Calculated properties

Crystal & Symmetry & System & Method & Remark & Result & measured \\
\hline
Ti$_3$S$_4$Te$_2$ & P3m1 & - & r²SCAN+D3(BJ) & - & volume per atom 21.7 Å3/atom & - \\
β-oxygen (O) & - & under an applied pressure of 1 GPa & rev-vdW-DF2 & doubtful: the pseudopotential, basis or grid may have caused an error & calculated bandgap energy 0.86 eV & - \\
HfTaS2Se2 & C2/m & - & r²SCAN+rVV10 & - & electronic DOS in a window of about ±0.2 eV centered on the Fermi energy 0.353 states/eV per atom & - \\
1T-niobium ditelluride & - & -2.4% strain along [11-20], no Poisson relaxation & r²SCAN & - & electronic DOS in a window of about ±0.2 eV centered on the Fermi energy 0.612 states/eV per atom; mean Fermi speed 4.736 10⁵ m/s & - \\
MgAsP & Pna2$_1$ & - & HSE06 & - & calculated bandgap energy 1.99 eV & - \\
Pb$_4$Ga$_4$GeS$_{12}$ & P-42$_1$c & +3.6% (001) biaxial strain & GW (G0W0@PBE) & - & calculated bandgap energy 3.09 eV & unstrained Pb4Ga4GeS12 (P-421c): band gap 2.35 eV (optical spectrum) \\
Sn3SSeTe & C2, monoclinic & C2 atomic arrangement with 71% mixed pairs & BEEF-vdW & doubtful: it includes the strain energy of another functional's geometry & enthalpy of formation -0.38 eV per atom & - \\
cinnabar-type mercury selenide & P3$_2$21 & shear strain of +2.4% between the [11-20] and [1-100] directions & GW (G0W0@HSE06) & - & strong-absorption onset (α = 10 μm⁻¹) 2.905 eV; reflectance (589 nm) 29.98 %; RI at 589 nm 3.414; extinction coefficient at 589 nm 0.139; RI at 193 nm 1.471; extinction coefficient at 193 nm 2.135 & unstrained HgSe (F-43m): refractive index 3.46 (at 589 nm) \\
Ga$_2$TeSe & P6$_3$mc & - & vdW-DF2 & - & enthalpy of formation -0.48 eV per atom & - \\
HfTaNb$_2$Ni$_4$Si$_8$ & I4mm & ISPIN = 1 & optB88-vdW & - & electronic DOS in a window of about ±0.4 eV centered on the Fermi energy 0.581 states/eV per atom & - \\
TiNi$_4$Ga$_3$ & I4/mmm & - & BEEF-vdW & - & calculated bandgap energy 0.00 eV & - \\
silica & Fd-3m & ε_[111] = +1.5%, uniaxial & PBE0@PBE & - & calculated bandgap energy 7.90 eV & unstrained SiO2 (phase not stated): band gap 9.0 eV (indirect) \\